{"compound": "SbF3", "space_group": "#40", "method": "rev-vdW-DF2", "calculated band gap [eV]": 4.5, "experiment": "optical gap = 4.3 eV (UV-vis-NIR absorption edge)"}
{"compound": "VCoGe", "space_group": "#216", "method": "PET-OMat-S (machine-learned potential)", "energy of formation [eV/atom]": -0.4}
{"compound": "SrCuO2", "space_group": "#123", "system": "on the lattice of SrAgO2", "method": "r²SCAN", "mean distance to the nearest neighbour [Å]": 2.249, "mean distance from the Cu site to its 4 nearest neighbours [Å]": 2.101}
{"compound": "NiPd3InSb", "space_group": "#156", "method": "r²SCAN", "energy of formation [eV/atom]": -0.3}
{"compound": "Sc2Al3SiGe", "space_group": "#2", "method": "PET-OMat-S (machine-learned potential)", "volume [Å³/atom]": 18}
{"compound": "Ge2Sb2Se5", "space_group": "#8", "system": "+1% uniaxial strain along [100]", "method": "r²SCAN", "remark": "doubtful: the cells may differ in a second way, such as a distortion that only some of them made, so their differences needn't come from the stated change", "volume [Å³/atom]": 27}
{"compound": "Nb2Co3Mo", "space_group": "#166", "method": "HISS", "calculated band gap [eV]": 0.0}
{"compound": "PbHg2ZnTe4", "space_group": "#160", "method": "mBEEF", "remark": "doubtful: the gap is so narrow that the bands may be inverted", "mean electron mass [m_e]": 0.08}
{"compound": "Sn4TeS7", "space_group": "#156", "system": "+3% biaxial strain in the (0001) plane, other dimensions held", "method": "r2SCAN+D3(BJ)", "mean electron mass [m_e]": 0.49}
{"compound": "SrAu2GeO4", "space_group": "#23", "method": "revPBE0", "calculated band gap [eV]": 1.9}
{"compound": "W5Co", "space_group": "Cmmm", "system": "-2.25% uniaxial strain along [100], other dimensions held", "method": "BEEF-vdW", "density of states within about 0.2 eV of the Fermi level [states/eV per atom]": 0.811, "spin polarisation near the Fermi level [%]": -29.42, "largest spin moment on one atom [μB]": 1.271}
{"compound": "Ca2MnS3", "space_group": "#164", "method": "r²SCAN", "remark": "not the ground state", "volume [Å³/atom]": 21}
{"compound": "Mg2SrUO6", "space_group": "R-3", "method": "MACE-MPA-0 (machine-learned potential)", "remark": "without LO-TO splitting", "top optical phonon [cm-1]": 697}
{"compound": "LiNbIrAl", "space_group": "F-43m", "method": "GGA-PBEsol", "remark": "doubtful: the gap is so narrow that the bands may be crossed or inverted", "calculated smallest direct gap [eV]": 0.820}
{"compound": "BaPb2Te3", "space_group": "#164", "system": "+0.5% biaxial strain in the (0001) plane", "method": "MACE-MPA-0 (machine-learned potential)", "energy relative to the unstrained cell [meV/atom]": 0.298, "mean in-plane stress, positive in tension [GPa]": 0.259}
{"compound": "PtCo3Al4", "space_group": "#123", "method": "GGA-PBEsol", "density of states within about 0.2 eV of the Fermi level [states/eV per atom]": 0.341}